Simulation summary

Crystal	Symmetry	System	Method	Remark	Result	experiment
GaAlSeS	-	sheet	HSE06+D3	doubtful	E_vac − E_VBM 6.08 eV	-
BiKSTe	P2_1/m	-	GGA-PBEsol	-	harmonic mean of the directional hole effective masses 0.895 m_0	-
VPdIr2Pt2	Cm	2 + 2 superlattice	OFR2	-	DOS within ~0.4 eV of EF 1.089 states/eV per atom	-
V2Cr2GaSnC2	P3m1	1 + 1 superlattice	PET-OMat-S (machine-learned potential)	-	Debye temperature ΘD from the average sound velocity 487.7 K	-
BaHOBr	P63mc	-	PBEsol+D3(BJ)	-	volume 22.1 Å³/atom	-
NbTaZrN	P4mm	1 + 1 superlattice	PET-OMat-S (machine-learned potential)	-	E_form -0.87 eV per atom	-
delafossite CuAlO2	R-3m	-	HSE	doubtful	harmonic mean of the directional hole effective masses 2.967 m_0	hole mass 0.6 m_e (delafossite 3R, single crystal, in the basal plane, 300 K, ARPES)
CoIr2MgC	P4/mmm	-	BLYP	doubtful	E_form -0.16 eV per atom	-
Cu2NiCoLa2Si4	P2_1/m	2 + 2 superlattice	GGA-PBEsol	-	DOS within ~0.4 eV of EF 0.528 states/eV per atom	-
Al2TiCd	P4/mmm	-	MACE-MPA-0 (machine-learned potential)	-	C44 74.79 GPa; maximum zone-centre phonon frequency ω_max of the modelled cell 287.6 cm^-1; Hill-averaged Poisson ratio 0.245; longitudinal wave speed cL in a polycrystal 5.937 km/s; transverse acoustic velocity vT in polycrystalline form 3.451 km/s; Debye temperature ΘD from the average sound velocity 445.2 K	-
ZrHfN	P2/m	-	SevenNet-l3i5 (machine-learned potential)	-	incompressibility 186 GPa	-
CuPdTi4	Cmmm	-	PBEsol+DMFT	-	max. long-lived d moment (PM state) 0.103 Bohr magnetons; largest unscreened (instantaneous) d-shell local moment 1.672 Bohr magnetons; quasiparticle mass enhancement 1.162	-
ordered Mg0.5Zn0.5O	P3m1	2 + 2 superlattice	rigid-ion Morse (force field)	-	volume 11.8 Å³/atom	-
NiCoV2Si2	P-6m2	1 + 1 superlattice	WC	-	DOS within ~0.4 eV of EF 0.998 states/eV per atom	-
Pt2B	P4/mmm	-	RPA@r²SCAN	-	E_form -0.05 eV per atom	-
Ga4P2SbAs	Cm	1 + 1 superlattice	GFN1-xTB (tight binding)	-	isotropic shear modulus μ (Hill approximation) 31.38 GPa; E_VRH 80.61 GPa; maximum zone-centre phonon frequency ω_max of the modelled cell 306.2 cm^-1; Hill-averaged Poisson ratio 0.284; Vickers hardness (empirical model) 4.738 GPa; longitudinal wave speed cL in a polycrystal 4.763 km/s	-
Ir2SnPb	P-6m2	-	vdW-DF-cx	doubtful: it includes the strain energy of another functional's geometry	E_form 0.19 eV per atom	-
W2MnMgO8	P2	1 + 1 superlattice	PET-OMat-S (machine-learned potential)	not the ground state	Debye temperature ΘD from the average sound velocity 445.4 K	-
Rh2IrCoMo2Ta2	Pmmm	2 + 2 superlattice	r²SCAN+rVV10	-	DOS within ~0.4 eV of EF 0.782 states/eV per atom	-
WMoAsPBr2	P3m1	2 + 2 superlattice	rev-vdW-DF2	-	E_form -0.22 eV per atom	-
Nb2SnSiAs2	P-4m2	1 + 1 superlattice	PET-OMat-S (machine-learned potential)	-	Debye temperature ΘD from the average sound velocity 397.9 K	-
MgZnC2N4	R-3m	1 + 1 superlattice	GGA-PBEsol	-	effective mass of electrons 0.85 m_0	-
Ni4Co4N	I4/mmm	1 + 1 superlattice	HSE12s	-	net magnetization 1.19 μ_B/atom	-
TaAsP	Cm	-	PET-OMAD-S (machine-learned potential)	-	volume 16.6 Å³/atom	-
Ru2Ge	Pnma	-	HSE	-	calculated bandgap energy 0.00 eV	-
CoSeS	Pmn2_1	-	r²SCAN	-	DOS within ~0.4 eV of EF 0.295 states/eV per atom; spin polarisation of the electronic states near the Fermi level 99.35 %; largest on-site spin moment 1.094 Bohr magnetons	-
gallium(II) selenide	-	2D sheet, two layers, turned 180°, Se over a deeper Se	HSE06+D3	-	calculated minimum vertical band gap 2.341 eV; interlayer binding energy Eb of the two sheets 0.190 J m⁻²	-
LaCePt8	P4/mmm	1 + 1 superlattice	LAK	-	calculated bandgap energy 0.00 eV	-
CrFeGe2	Fm-3m	-	LDA	-	net magnetization 0.40 μ_B/atom	-
GaAlCoIr2FeMn2	Pmm2	1 + 1 superlattice	LDA	doubtful: the cells may differ in a second way, such as a distortion that only some of them made, so their differences needn't come from the stated change	DOS within ~0.4 eV of EF 0.784 states/eV per atom; spin polarisation of the electronic states near the Fermi level 68.36 %	-
ordered RbIn0.5Ga0.5AsH	P3m1	2 + 2 superlattice	PET-OMAD-S (machine-learned potential)	-	E_form -0.35 eV per atom	-
PbCdSTe	R3m	-	r²SCAN	-	E_form -0.52 eV per atom	-